Calculated properties

crystal  space group  method  remark  highest zone-center phonon frequency [cm⁻¹]  measured
AgB2F8  C2/m, no. 12  r2SCAN+rVV10  without LO-TO splitting  1186  -
BBaS4Sc  P21/m, no. 11  DFT-r2SCAN  has imaginary modes; without LO-TO splitting  673  -
KPb  I41/acd, no. 142  DFT-r2SCAN  without LO-TO splitting  134  -
Mn3O6W  R-3, no. 148  r2SCAN+U  without LO-TO splitting  806  -
zinc indium telluride  P-42m, no. 111  r2SCAN+rVV10  without LO-TO splitting  183  ZnIn2Te4 (I-4): highest zone-centre phonon 171 cm⁻¹ (far-infrared reflectivity)
Nd3AgSiS7  P63  DFT-r2SCAN  without LO-TO splitting  552  -
BeCdSe2  Cm, no. 8  DFT-r2SCAN  without LO-TO splitting  494  -
cesium monoantimonide  P212121, no. 19  r2SCAN+rVV10  without LO-TO splitting  153  -